Relaxed structures from a DFT study of interstitial Ar in BN (F-43m)

They can include metastable forms and reference structures, such as a clean host or a free molecule. Learned potentials proposed many of the starting structures, and made any amorphous part.

A periodic cell (ArB64N64, charge +1, net moment 1 μB), relaxed in r2SCAN with forces of up to 0.45 eV/Å left:
129
Lattice="-7.2194 0 7.2194 0 7.2194 7.2194 -7.2194 7.2194 0" pbc="T T T"
B -3.624 1.786 1.837
B -1.805 3.605 1.83
B -3.612 5.414 1.811
B -7.216 9.015 1.811
N -2.712 2.697 2.714
N -4.514 4.51 2.699
N -6.316 6.316 2.686
N -8.117 8.113 2.704
B -5.412 1.803 3.609
B -3.612 3.608 3.609
B -5.407 5.419 3.592
B -1.806 5.412 3.611
B -7.211 7.22 3.598
B -3.616 7.21 3.593
B -9.022 9.015 3.61
B -5.42 9.012 3.592
B -7.216 10.823 3.613
N -4.513 2.704 4.508
N -6.312 4.512 4.492
N -2.711 4.509 4.506
N -8.122 6.316 4.494
N -4.513 6.314 4.497
N -9.923 8.111 4.506
N -6.316 8.119 4.498
N -8.122 9.919 4.505
B -5.411 3.616 5.401
B -1.804 3.607 5.405
B -3.612 5.413 5.405
B -7.155 5.474 5.4
B -9.016 7.216 5.406
B -5.415 7.215 5.403
B -1.814 7.212 5.406
B -10.826 9.018 5.407
B -7.22 9.018 5.406
B -3.676 8.955 5.395
B -5.415 10.815 5.404
B -7.219 12.628 5.411
Ar -9.02 3.608 6.162
N -6.331 2.732 6.307
N -4.513 4.513 6.308
N -9.898 6.295 6.311
N -2.713 6.314 6.31
N -6.273 6.356 6.314
N -11.733 8.118 6.304
N -8.117 8.115 6.31
N -4.554 8.075 6.312
N -9.927 9.922 6.302
N -6.314 9.916 6.306
N -8.121 11.725 6.306
N -7.828 4.802 6.541
B -5.418 1.801 7.209
B -3.609 3.605 7.204
B -5.389 5.426 7.226
B -1.801 5.413 7.204
B -10.83 7.214 7.208
B -7.203 7.24 7.227
B -3.626 7.192 7.225
B -9.027 9.018 7.204
B -5.438 9.004 7.224
B -7.216 10.823 7.205
B -7.098 3.663 7.309
B -8.966 5.529 7.311
B -1.86 8.901 7.302
B -3.729 10.768 7.3
N -8.122 2.705 8.145
N -9.927 4.504 8.143
N -11.725 6.309 8.106
N -4.51 6.312 8.124
N -13.541 8.121 8.105
N -9.927 8.109 8.103
N -6.315 8.118 8.124
N -11.737 9.922 8.101
N -8.119 9.918 8.102
N -9.93 11.733 8.101
N -6.308 11.729 8.099
N -8.119 13.538 8.106
N -6.254 4.524 8.181
N -8.104 6.374 8.18
N -2.724 8.062 8.175
N -4.569 9.905 8.175
B -3.61 5.413 9.01
B -12.633 7.214 9.007
B -9.024 7.227 9.033
B -5.412 7.216 9.034
B -10.84 9.009 8.987
B -7.216 9.017 9.008
B -12.622 10.822 9.032
B -9.026 10.824 8.979
B -5.425 10.825 9.028
B -7.204 12.639 8.987
B -9.023 14.427 9.029
B -7.202 5.426 9.061
N -8.116 4.511 9.933
N -9.928 6.314 9.923
N -6.309 6.321 9.941
N -11.734 8.115 9.904
N -8.123 8.097 9.895
N -4.517 8.112 9.941
N -13.537 9.919 9.923
N -9.94 9.909 9.873
N -6.294 9.923 9.893
N -11.752 11.725 9.892
N -8.11 11.738 9.869
N -9.923 13.557 9.893
B -9.03 8.959 10.743
B -10.889 10.819 10.741
B -7.156 10.825 10.743
B -9.024 12.691 10.743
B -7.221 7.213 10.83
B -12.635 12.627 10.827
B -10.828 14.435 10.828
N -8.046 9.835 11.511
N -10.014 11.802 11.511
N -8.122 6.315 11.729
N -9.93 8.114 11.714
N -6.317 8.119 11.731
N -11.734 9.918 11.711
N -13.531 11.726 11.728
N -11.728 13.526 11.731
B -8.949 10.899 11.81
B -7.22 9.024 12.612
B -10.823 12.627 12.614
B -12.631 14.433 12.629
N -8.146 8.136 13.525
N -11.714 11.702 13.525
N -13.534 13.535 13.524
N -10.212 9.635 13.739
B -7.22 7.217 14.427
B -12.628 12.632 14.426

A periodic cell (ArB64N64), relaxed in r2SCAN with forces of up to 0.81 eV/Å left:
129
Lattice="-7.2194 0 7.2194 0 7.2194 7.2194 -7.2194 7.2194 0" pbc="T T T"
N -2.699 2.723 2.683
N -4.513 4.539 2.681
N -6.357 6.321 2.68
N -8.132 8.096 2.682
B -3.644 0.016 3.633
B -5.391 1.843 3.558
B -1.799 1.812 3.586
B -7.22 3.592 3.632
B -3.6 3.637 3.586
B -5.424 5.434 3.588
B -7.234 7.217 3.597
B -5.432 9.024 3.607
N -4.491 2.744 4.476
N -6.312 4.535 4.494
N -2.699 4.538 4.498
N -8.139 6.317 4.509
N -4.515 6.331 4.499
N -9.918 8.145 4.492
N -6.33 8.124 4.504
N -8.123 9.94 4.498
B -5.318 0.049 5.304
B -7.188 1.917 5.306
B -3.572 1.843 5.378
B -1.798 3.635 5.409
B -5.39 3.663 5.379
B -7.222 5.427 5.403
B -3.6 5.437 5.41
B -9.028 7.234 5.403
B -5.42 7.228 5.408
B -7.227 9.034 5.407
B -3.619 9.023 5.417
B -5.434 10.835 5.418
N -6.278 2.787 6.263
N -8.124 4.525 6.305
N -4.507 4.537 6.297
N -9.93 6.33 6.303
N -6.321 6.326 6.307
N -2.695 6.322 6.343
N -8.127 8.133 6.308
N -4.517 8.124 6.316
N -11.668 8.176 6.264
N -9.919 9.948 6.295
N -6.332 9.936 6.316
N -8.134 11.759 6.343
B -6.75 0.488 6.73
B -8.997 1.825 7.197
B -5.317 1.918 7.174
B -10.834 3.619 7.216
B -7.206 3.637 7.195
B -3.645 3.591 7.205
B -9.028 5.428 7.208
B -5.416 5.426 7.21
B -12.63 5.455 7.194
B -10.818 7.247 7.195
B -7.222 7.232 7.21
B -3.609 7.219 7.224
B -9.029 9.04 7.208
B -5.42 9.034 7.213
B -7.237 10.845 7.223
B -9.173 12.501 7.32
Ar -7.642 14.036 7.625
N -8.111 2.721 8.097
N -9.927 4.526 8.109
N -6.318 4.523 8.112
N -11.736 6.343 8.096
N -8.125 6.33 8.109
N -4.522 6.316 8.124
N -9.93 8.137 8.11
N -6.321 8.133 8.114
N -2.695 8.096 8.118
N -13.372 8.302 8.05
N -8.138 9.931 8.123
N -4.515 9.94 8.108
N -11.715 9.958 8.11
N -10.059 11.616 8.136
N -6.357 11.759 8.118
N -8.616 13.056 8.604
B -7.209 1.823 8.984
B -9.02 3.623 9.009
B -5.427 3.612 9.021
B -10.831 5.436 9.008
B -7.22 5.429 9.013
B -12.629 7.246 8.984
B -9.027 7.234 9.013
B -5.415 7.232 9.015
B -10.842 9.027 9.02
B -7.223 9.039 9.016
B -3.599 9.032 9.005
B -5.425 10.854 9.005
B -3.676 5.383 9.059
B -9.071 10.778 9.058
B -7.336 12.498 9.164
B -9.174 14.339 9.163
N -8.12 4.527 9.913
N -9.927 6.333 9.914
N -6.318 6.329 9.915
N -11.745 8.126 9.92
N -8.126 8.135 9.917
N -4.505 8.143 9.903
N -13.55 9.929 9.918
N -9.959 9.901 9.944
N -6.312 9.947 9.905
N -11.774 11.716 9.945
N -8.153 11.614 10.047
N -10.06 13.523 10.047
B -7.226 3.619 10.822
B -9.02 5.433 10.818
B -5.428 5.423 10.83
B -10.836 7.228 10.822
B -7.206 7.247 10.804
B -9.032 9.028 10.829
B -10.858 10.817 10.846
B -9.072 12.603 10.885
N -8.111 6.343 11.719
N -9.933 8.125 11.729
N -6.279 8.178 11.652
N -11.751 9.923 11.737
N -8.124 9.959 11.702
N -13.549 11.741 11.729
N -11.715 13.55 11.702
N -9.959 11.716 11.761
B -7.209 5.458 12.617
B -8.998 7.246 12.616
B -9.033 10.833 12.637
B -10.842 12.641 12.637
N -8.067 8.3 13.356
N -13.373 13.61 13.354
N -9.934 9.928 13.535
N -11.745 11.738 13.534

A periodic cell (ArB64N64), relaxed in r2SCAN with forces of up to 0.31 eV/Å left:
129
Lattice="-7.2194 0 7.2194 0 7.2194 7.2194 -7.2194 7.2194 0" pbc="T T T"
B -1.822 0.004 1.827
B -7.216 5.399 1.828
B -5.381 7.174 2.011
B -7.265 9.058 2.014
N -2.708 2.705 2.694
N -4.516 4.515 2.692
N -6.32 6.243 2.792
N -8.198 8.119 2.792
B -3.606 3.616 3.581
B -5.423 5.39 3.633
B -1.822 5.398 3.579
B -3.596 7.215 3.635
B -9.052 9.017 3.633
B -5.406 9.034 3.65
B -7.226 10.844 3.636
B -7.24 7.199 3.651
N -4.495 2.725 4.47
N -6.32 4.52 4.499
N -2.713 4.507 4.495
N -8.138 6.303 4.536
N -4.514 6.305 4.52
N -9.922 8.12 4.501
N -6.323 8.117 4.527
N -8.137 9.926 4.521
B -5.394 3.673 5.349
B -3.553 1.822 5.354
B -1.812 3.605 5.411
B -0.033 5.345 5.351
B -7.226 5.406 5.422
B -3.617 5.409 5.409
B -9.035 7.214 5.423
B -5.418 7.211 5.422
B -1.878 7.187 5.351
B -7.229 9.023 5.421
B -3.614 9.016 5.423
B -5.423 10.826 5.422
N -6.251 2.841 6.215
N -11.611 8.186 6.219
N -8.124 4.499 6.322
N -4.499 4.527 6.306
N -9.938 6.315 6.324
N -6.323 6.309 6.319
N -2.735 6.291 6.304
N -8.132 8.119 6.32
N -4.518 8.115 6.323
N -9.915 9.94 6.305
N -6.325 9.922 6.322
N -8.147 11.707 6.307
B -5.132 2.093 6.987
B -0.299 6.925 6.985
Ar -6.336 0.912 7.222
B -7.191 3.615 7.212
B -3.582 3.639 7.221
B -9.03 5.408 7.219
B -5.411 5.415 7.219
B -1.844 5.378 7.22
B -10.83 7.247 7.212
B -7.228 7.214 7.22
B -3.619 7.204 7.218
B -9.029 9.028 7.219
B -5.422 9.018 7.224
B -1.821 8.982 7.21
B -7.235 10.82 7.219
B -3.614 10.824 7.221
B -5.454 12.621 7.211
N -8.084 2.655 8.111
N -9.932 4.508 8.114
N -6.311 4.511 8.125
N -8.129 6.311 8.118
N -4.517 6.312 8.126
N -11.783 6.356 8.113
N -9.932 8.125 8.123
N -6.326 8.115 8.122
N -2.718 8.107 8.123
N -8.131 9.923 8.124
N -4.519 9.922 8.118
N -11.699 9.96 8.134
N -9.932 11.728 8.129
N -6.332 11.724 8.122
N -8.164 13.494 8.133
N -13.543 8.115 8.813
B -9.02 3.592 9.008
B -10.845 5.42 9.01
B -7.227 5.405 9.02
B -9.034 7.214 9.02
B -5.421 7.214 9.026
B -10.826 9.008 9.047
B -7.228 9.021 9.023
B -3.612 9.021 9.02
B -12.649 10.833 9.049
B -9.03 10.822 9.034
B -5.42 10.828 9.021
B -10.835 12.632 9.034
N -8.13 4.498 9.911
N -9.94 6.311 9.911
N -6.324 6.306 9.919
N -8.133 8.117 9.919
N -4.513 8.118 9.919
N -9.93 9.924 9.934
N -6.325 9.927 9.918
N -11.732 11.731 9.933
N -8.132 11.723 9.934
N -9.934 13.528 9.936
N -11.668 8.113 10.013
N -13.548 9.991 10.013
B -5.424 5.406 10.829
B -7.235 7.205 10.809
B -3.615 7.216 10.83
B -9.032 9.016 10.83
B -5.412 9.029 10.809
B -10.835 10.824 10.84
B -7.225 10.825 10.831
B -9.034 12.624 10.844
N -8.152 6.288 11.687
N -9.945 8.113 11.719
N -6.322 8.117 11.69
N -8.127 9.918 11.732
N -13.547 11.714 11.721
N -9.936 11.724 11.741
N -11.739 13.529 11.728
N -11.728 9.929 11.757
B -5.435 7.227 12.594
B -7.205 9.005 12.595
B -9.028 10.818 12.641
B -10.84 12.632 12.643
N -8.267 8.043 13.434
N -13.613 13.398 13.437
N -9.93 9.916 13.542
N -11.741 11.729 13.542

A periodic cell (ArB64N64, charge -2), relaxed in r2SCAN with forces of up to 0.17 eV/Å left:
129
Lattice="-7.2194 0 7.2194 0 7.2194 7.2194 -7.2194 7.2194 0" pbc="T T T"
B -1.782 0.05 1.767
B -7.174 5.443 1.769
N -2.714 2.712 2.695
N -4.512 4.511 2.696
N -6.285 6.34 2.697
N -8.107 8.159 2.697
B -8.679 5.765 3.298
B -1.801 1.819 3.597
B -7.22 3.633 3.6
B -3.613 3.611 3.592
B -0.012 3.605 3.603
B -5.405 5.425 3.596
B -10.813 7.222 3.598
B -7.211 7.236 3.605
B -3.618 7.213 3.601
B -5.421 9.024 3.624
N -4.513 2.711 4.503
N -6.311 4.523 4.504
N -2.712 4.514 4.504
N -4.511 6.317 4.512
N -8.082 6.361 4.536
N -9.925 8.133 4.503
N -6.318 8.124 4.511
N -8.129 9.932 4.513
B -3.613 1.806 5.406
B -5.42 3.611 5.405
B -1.808 3.613 5.412
B -7.21 5.41 5.428
B -3.612 5.418 5.412
B -9.033 7.235 5.425
B -5.415 7.226 5.422
B -7.219 9.026 5.42
B -3.584 8.996 5.452
B -5.451 10.858 5.453
B -8.984 3.515 5.638
B -10.928 5.46 5.64
N -6.317 2.706 6.303
N -4.516 4.514 6.311
N -6.312 6.323 6.318
N -2.71 6.318 6.312
N -11.738 8.125 6.3
N -8.122 8.131 6.319
N -4.519 8.108 6.325
N -9.929 9.93 6.312
N -6.341 9.924 6.325
N -8.127 11.733 6.314
N -8.035 4.514 6.374
N -9.927 6.411 6.374
B -10.677 3.766 6.932
B -5.422 1.8 7.198
B -7.198 3.613 7.236
B -3.619 3.608 7.215
B -9.006 5.437 7.234
B -5.42 5.418 7.219
B -1.797 5.428 7.214
B -10.833 7.244 7.234
B -7.218 7.226 7.225
B -3.612 7.224 7.224
B -9.028 9.023 7.22
B -5.409 9.037 7.241
B -7.221 10.832 7.227
B -1.777 8.939 7.267
B -5.503 12.668 7.265
N -8.108 2.697 8.128
N -9.908 4.533 8.113
N -6.325 4.511 8.113
N -11.746 6.335 8.129
N -8.111 6.335 8.131
N -4.52 6.32 8.118
N -13.536 8.13 8.114
N -9.935 8.116 8.112
N -6.33 8.115 8.126
N -2.704 8.111 8.128
N -11.751 9.913 8.081
N -8.127 9.922 8.118
N -4.559 9.886 8.149
N -9.926 11.737 8.114
N -6.333 11.743 8.126
N -8.102 13.56 8.081
B -7.219 1.821 9.032
B -9.036 3.61 9.001
B -5.457 3.589 8.988
B -10.833 5.406 9
B -7.224 5.416 9.023
B -3.617 5.427 9.006
B -12.624 7.226 9.029
B -9.028 7.223 9.025
B -5.42 7.221 9.03
B -10.856 8.985 8.988
B -7.222 9.026 9.03
B -3.635 9.038 9.002
B -9.017 10.828 9.007
B -5.406 10.812 9
N -9.976 9.824 9.841
N -11.838 11.689 9.841
N -8.002 11.783 9.831
N -9.881 13.662 9.831
N -8.127 4.511 9.919
N -9.933 6.315 9.918
N -6.321 6.314 9.928
N -11.746 8.104 9.923
N -8.13 8.127 9.928
N -4.52 8.115 9.934
N -13.559 9.92 9.923
N -6.328 9.927 9.934
B -11.149 10.515 10.572
B -9.029 5.414 10.815
B -7.225 7.22 10.823
B -9.055 9.027 10.825
B -5.422 9.024 10.823
B -12.638 12.611 10.823
Ar -9.893 11.769 10.944
N -8.129 6.314 11.72
N -9.932 8.104 11.722
N -6.322 8.12 11.722
N -8.152 9.958 11.726
N -13.559 11.731 11.72
N -11.705 13.508 11.726
N -11.77 9.894 11.778
B -7.228 5.42 12.629
B -9.021 7.217 12.628
B -5.415 7.212 12.624
B -7.228 9.03 12.624
N -10.168 11.495 12.877
N -8.098 8.101 13.527
N -13.566 13.564 13.526
N -9.837 9.694 13.627
N -11.969 11.826 13.624
B -7.214 7.23 14.413

A periodic cell (ArB64N64), relaxed in r2SCAN with forces of up to 1.17 eV/Å left:
129
Lattice="-7.2194 0 7.2194 0 7.2194 7.2194 -7.2194 7.2194 0" pbc="T T T"
B -0.002 1.804 1.805
B -1.804 3.605 1.819
B -3.606 5.407 1.805
N -2.711 2.699 2.716
N -4.513 4.511 2.704
N -6.314 6.315 2.69
N -8.118 8.116 2.705
B -5.412 1.803 3.609
B -3.612 3.608 3.61
B -5.412 5.415 3.601
B -1.806 5.413 3.611
B -10.826 7.217 3.609
B -7.214 7.217 3.602
B -3.613 7.213 3.602
B -9.021 9.017 3.61
B -5.415 9.015 3.6
B -7.215 10.823 3.61
N -4.515 2.706 4.51
N -6.319 4.509 4.501
N -2.708 4.509 4.508
N -8.121 6.31 4.501
N -4.513 6.314 4.499
N -9.923 8.114 4.509
N -6.315 8.117 4.499
N -8.119 9.921 4.508
B -3.609 1.8 5.408
B -5.42 3.616 5.406
B -1.803 3.606 5.407
B -3.613 5.414 5.407
B -7.168 5.462 5.441
B -9.013 7.209 5.406
B -5.414 7.215 5.411
B -1.815 7.222 5.406
B -7.214 9.016 5.407
B -3.662 8.968 5.438
Ar -9.025 3.607 6.008
N -6.336 2.732 6.305
N -4.514 4.514 6.309
N -9.897 6.293 6.305
N -2.713 6.315 6.31
N -6.264 6.365 6.317
N -11.732 8.116 6.304
N -8.115 8.115 6.31
N -4.563 8.066 6.317
N -9.926 9.922 6.305
N -6.313 9.917 6.309
N -8.12 11.728 6.306
N -7.801 4.827 6.608
N -3.023 9.606 6.599
B -5.424 1.804 7.204
B -3.614 3.606 7.205
B -5.393 5.427 7.231
B -1.804 5.416 7.204
B -10.824 7.205 7.204
B -7.202 7.236 7.231
B -3.625 7.195 7.23
B -9.023 9.014 7.204
B -5.434 9.004 7.23
B -7.213 10.824 7.205
B -7.124 3.684 7.304
B -8.944 5.505 7.304
B -1.88 8.925 7.302
B -3.703 10.749 7.302
N -8.129 2.712 8.136
N -9.917 4.5 8.136
N -11.725 6.307 8.106
N -4.51 6.313 8.128
N -13.541 8.123 8.106
N -9.929 8.11 8.101
N -6.316 8.118 8.127
N -11.738 9.919 8.1
N -8.118 9.919 8.099
N -9.929 11.731 8.098
N -6.308 11.731 8.1
N -8.117 13.54 8.101
N -6.248 4.521 8.19
N -8.108 6.38 8.19
N -2.72 8.053 8.188
N -4.576 9.909 8.188
B -3.611 5.413 9.008
B -12.633 7.215 9.009
B -9.022 7.226 9.031
B -5.413 7.216 9.035
B -10.84 9.008 8.987
B -7.215 9.017 9.008
B -12.622 10.825 9.031
B -9.024 10.825 8.978
B -5.423 10.824 9.03
B -7.206 12.641 8.987
B -9.023 14.425 9.03
B -7.201 5.428 9.059
B -3.626 9.004 9.059
N -8.116 4.513 9.934
N -9.929 6.315 9.924
N -6.308 6.32 9.944
N -11.733 8.115 9.909
N -8.122 8.09 9.888
N -4.518 8.11 9.944
N -13.534 9.919 9.924
N -9.939 9.909 9.865
N -6.287 9.924 9.888
N -11.758 11.726 9.888
N -8.109 11.74 9.863
N -9.925 13.562 9.887
B -9.019 8.958 10.744
B -10.89 10.829 10.744
B -7.156 10.819 10.745
B -9.03 12.693 10.745
B -7.221 7.214 10.828
B -12.634 12.627 10.829
N -8.02 9.818 11.472
N -10.03 11.829 11.471
N -8.124 6.317 11.729
N -9.927 8.122 11.721
N -6.317 8.119 11.729
N -11.727 9.921 11.72
N -13.531 11.724 11.729
N -11.729 13.531 11.73
B -8.999 10.85 11.751
B -7.218 5.411 12.627
B -5.413 7.215 12.627
B -7.229 9.031 12.603
B -12.626 10.815 12.625
B -10.817 12.619 12.603
N -8.15 8.138 13.524
N -11.711 11.699 13.524
N -13.534 13.534 13.523
B -7.223 7.226 14.423
B -12.622 12.627 14.423

A periodic cell (ArB64N64, charge +2), relaxed in r2SCAN with forces of up to 0.71 eV/Å left:
129
Lattice="-7.2194 0 7.2194 0 7.2194 7.2194 -7.2194 7.2194 0" pbc="T T T"
B -1.818 1.82 0.004
B -5.415 5.418 0.003
Ar -7.229 7.226 0.824
B -3.618 1.819 1.797
B -5.416 3.618 1.797
N -2.711 2.712 2.692
N -4.523 4.524 2.692
N -6.321 6.322 2.733
N -8.132 8.134 2.734
B -3.628 0.012 3.616
B -1.818 1.82 3.62
B -7.224 3.608 3.616
B -3.617 3.619 3.591
B -9.047 5.408 3.646
B -5.415 5.417 3.619
B -7.226 7.229 3.642
B -5.406 9.048 3.646
N -4.514 2.72 4.489
N -6.322 4.519 4.506
N -2.719 4.516 4.489
N -8.134 6.321 4.518
N -4.517 6.324 4.505
N -9.936 8.133 4.505
N -6.319 8.136 4.518
N -8.13 9.938 4.506
B -5.346 0.036 5.312
B -7.199 1.889 5.312
B -0.036 5.349 5.313
B -1.887 7.199 5.313
B -3.604 1.824 5.393
B -9.03 3.622 5.42
B -5.411 3.631 5.392
B -1.823 3.606 5.392
B -10.832 5.426 5.42
B -7.224 5.423 5.416
B -3.63 5.412 5.392
B -9.032 7.231 5.415
B -5.421 7.225 5.416
B -7.23 9.033 5.415
B -3.62 9.031 5.42
B -5.424 10.834 5.42
N -6.316 2.722 6.291
N -8.125 4.517 6.314
N -4.518 4.52 6.3
N -9.937 6.329 6.314
N -6.322 6.324 6.31
N -2.721 6.318 6.291
N -11.733 8.138 6.291
N -8.13 8.131 6.311
N -4.516 8.128 6.314
N -9.935 9.937 6.3
N -6.327 9.938 6.313
N -8.136 11.734 6.291
B -5.344 1.892 7.187
B -10.836 3.619 7.219
B -7.216 3.627 7.207
B -3.616 3.619 7.205
B -1.889 5.346 7.186
B -9.03 5.425 7.214
B -5.42 5.423 7.207
B -10.828 7.239 7.206
B -7.226 7.227 7.211
B -3.626 7.218 7.207
B -9.033 9.034 7.207
B -5.423 9.032 7.215
B -7.236 10.829 7.207
N -8.103 2.703 8.113
N -9.934 4.52 8.111
N -6.317 4.519 8.111
N -8.13 6.325 8.11
N -4.517 6.319 8.112
N -11.751 6.352 8.112
N -9.936 8.136 8.111
N -6.324 8.131 8.11
N -2.703 8.106 8.113
N -8.135 9.937 8.111
N -4.518 9.937 8.11
N -11.698 9.976 8.117
N -9.973 11.701 8.116
N -6.349 11.753 8.112
N -13.269 8.405 8.291
N -8.406 13.268 8.295
B -9.036 3.619 9.017
B -5.406 3.645 9.029
B -10.836 5.419 9.016
B -7.228 5.422 9.006
B -3.643 5.407 9.029
B -9.033 7.227 9.007
B -5.42 7.23 9.006
B -10.81 9.048 9.028
B -7.224 9.035 9.007
B -9.046 10.811 9.028
B -7.181 1.949 9.113
B -1.948 7.184 9.113
B -12.506 7.274 9.112
B -7.269 12.506 9.114
N -8.131 4.516 9.907
N -9.94 6.324 9.907
N -6.321 6.323 9.906
N -8.131 8.133 9.907
N -4.513 8.133 9.908
N -9.932 9.934 9.93
N -6.322 9.942 9.908
N -11.74 11.742 9.93
N -11.681 8.149 9.979
N -13.524 9.993 9.979
N -8.148 11.684 9.979
N -9.991 13.526 9.978
B -7.23 3.63 10.835
B -9.05 5.405 10.788
B -5.422 5.423 10.812
B -10.824 7.225 10.836
B -7.226 7.228 10.776
B -9.031 9.033 10.811
B -5.403 9.051 10.788
B -10.836 10.838 10.838
N -8.144 6.311 11.677
N -9.947 8.13 11.707
N -6.309 8.146 11.678
N -11.731 9.943 11.748
N -8.128 9.95 11.707
N -13.545 11.726 11.707
N -9.941 11.733 11.748
N -11.723 13.545 11.706
N -8.183 8.184 13.344
N -13.488 13.493 13.344
N -9.926 9.927 13.541
N -11.746 11.747 13.54
B -7.223 7.233 13.608

A periodic cell (ArB64N64, charge -1, net moment 1 μB), relaxed in r2SCAN with forces of up to 0.15 eV/Å left:
129
Lattice="-7.2194 0 7.2194 0 7.2194 7.2194 -7.2194 7.2194 0" pbc="T T T"
B -1.792 0.06 1.755
B -7.165 5.433 1.755
N -2.713 2.712 2.696
N -4.513 4.512 2.695
N -6.297 6.338 2.698
N -8.107 8.147 2.698
B -8.705 5.739 3.319
B -3.596 0.011 3.602
B -1.807 1.819 3.598
B -7.214 3.629 3.603
B -3.614 3.612 3.593
B -0.013 3.612 3.602
B -5.406 5.418 3.598
B -3.612 7.212 3.603
B -7.189 7.255 3.611
B -5.438 9.007 3.624
N -4.514 2.71 4.502
N -6.312 4.519 4.505
N -2.711 4.513 4.504
N -4.514 6.317 4.508
N -8.085 6.359 4.519
N -9.925 8.133 4.505
N -6.317 8.127 4.518
N -8.127 9.931 4.508
B -3.615 1.808 5.405
B -5.416 3.61 5.405
B -1.808 3.613 5.408
B -7.204 5.406 5.426
B -3.612 5.417 5.408
B -9.039 7.24 5.426
B -5.412 7.222 5.423
B -7.223 9.032 5.423
B -3.578 8.988 5.453
B -5.456 10.866 5.452
B -8.983 3.514 5.647
B -10.93 5.461 5.646
N -6.318 2.707 6.302
N -4.515 4.515 6.31
N -6.313 6.323 6.316
N -2.711 6.316 6.311
N -11.738 8.126 6.302
N -8.121 8.131 6.317
N -4.52 8.109 6.323
N -9.93 9.929 6.31
N -6.336 9.925 6.322
N -8.127 11.734 6.311
N -8.035 4.516 6.375
N -9.928 6.41 6.374
B -10.683 3.761 6.949
B -5.425 1.8 7.196
B -7.198 3.612 7.235
B -3.619 3.606 7.208
B -9.005 5.439 7.237
B -5.421 5.417 7.217
B -1.797 5.427 7.208
B -10.833 7.246 7.234
B -7.218 7.226 7.228
B -3.612 7.224 7.221
B -9.028 9.024 7.216
B -5.408 9.037 7.244
B -7.22 10.832 7.221
B -1.777 8.938 7.267
B -5.505 12.668 7.266
N -8.107 2.696 8.13
N -9.908 4.536 8.114
N -6.325 4.512 8.112
N -11.748 6.337 8.13
N -8.11 6.335 8.133
N -4.519 6.318 8.116
N -13.535 8.128 8.112
N -9.933 8.119 8.112
N -6.329 8.116 8.126
N -2.707 8.111 8.126
N -11.75 9.914 8.088
N -8.126 9.924 8.116
N -4.554 9.89 8.147
N -9.928 11.736 8.11
N -6.333 11.739 8.126
N -8.105 13.558 8.089
B -7.216 1.815 9.025
B -9.037 3.611 9.003
B -5.468 3.597 8.977
B -10.833 5.408 9.002
B -7.222 5.418 9.025
B -3.615 5.425 8.99
B -12.629 7.229 9.025
B -9.026 7.223 9.026
B -5.42 7.223 9.03
B -10.848 8.976 8.976
B -7.221 9.024 9.03
B -3.634 9.041 9.003
B -9.019 10.83 8.989
B -5.404 10.81 9.003
N -9.977 9.829 9.845
N -11.834 11.688 9.845
N -8.005 11.784 9.831
N -9.879 13.659 9.832
N -8.128 4.513 9.917
N -9.931 6.317 9.917
N -6.318 6.315 9.929
N -11.744 8.112 9.922
N -8.129 8.126 9.929
N -4.516 8.114 9.933
N -13.552 9.919 9.922
N -6.33 9.927 9.934
B -11.127 10.537 10.593
B -9.03 5.415 10.817
B -7.223 7.221 10.826
B -9.049 9.02 10.827
B -5.42 9.024 10.822
B -12.644 12.615 10.828
Ar -9.891 11.77 10.972
N -8.129 6.316 11.719
N -9.931 8.104 11.72
N -6.321 8.123 11.722
N -8.154 9.959 11.726
N -13.56 11.733 11.72
N -11.705 13.509 11.726
N -11.768 9.896 11.762
B -7.229 5.424 12.628
B -9.021 7.214 12.628
B -5.418 7.216 12.625
B -7.227 9.027 12.625
N -10.171 11.492 12.885
N -8.1 8.1 13.527
N -13.565 13.565 13.528
N -9.84 9.692 13.628
N -11.97 11.823 13.627
B -7.214 7.231 14.412
